MACE-MPA-0+D3(BJ) (machine-learned potential) run on CN (space group Pnnm), -0.5% uniaxial strain along [010] (remark: without LO-TO splitting) finished: highest-frequency Γ mode without LO–TO splitting = 1176 1/cm; vs experimental value: unstrained CN (Pbca): highest zone-centre phonon 2340 cm⁻¹ (20 K, Raman spectroscopy)
vdW-DF-C09 run on CaCu4Tl (space group F-43m) (remark: without LO-TO splitting) finished: highest-frequency Γ mode without LO–TO splitting = 259 1/cm
r²SCAN run on L12 Ir₃Ti (space group #221), (001) in-plane biaxial strain of +2% (remark: without LO-TO splitting) finished: highest-frequency Γ mode without LO–TO splitting = 203 1/cm
PET-OMat-S (machine-learned potential) run on Ta₄C₂SiGe (space group #187) (remark: without LO-TO splitting) finished: highest-frequency Γ mode without LO–TO splitting = 634 1/cm
HSE06 run on PtTa₃Hf₂ (space group #166) (remark: without LO-TO splitting) finished: highest-frequency Γ mode without LO–TO splitting = 242 1/cm
N12 run on KCdIrH6 (space group F-43m) (remark: without LO-TO splitting) finished: highest-frequency Γ mode without LO–TO splitting = 2052 1/cm
r²SCAN run on GaNi₂Pd (space group #123), (110) in-plane biaxial strain of -1.6% (remark: without LO-TO splitting) finished: highest-frequency Γ mode without LO–TO splitting = 277 1/cm
MACE-MPA-0 (machine-learned potential) run on Al₅NbTi₂ (space group #47) (remark: without LO-TO splitting) finished: highest-frequency Γ mode without LO–TO splitting = 335 1/cm
HSE06 run on Mo₂ZrN (space group #129), constrained to the ZrNb₂N lattice (remark: without LO-TO splitting) finished: highest-frequency Γ mode without LO–TO splitting = 496 1/cm
PET-OMAD-S (machine-learned potential) run on ordered Sn₀.₈Ge₀.₂Se (space group #79) (remark: without LO-TO splitting) finished: highest-frequency Γ mode without LO–TO splitting = 139 1/cm
rVV10 run on PdSnSe4 (space group C2/m) (remark: without LO-TO splitting) finished: highest-frequency Γ mode without LO–TO splitting = 224 1/cm
r²SCAN run on Ga₂Cu₂Zr (space group #139) (remark: without LO-TO splitting) finished: highest-frequency Γ mode without LO–TO splitting = 290 1/cm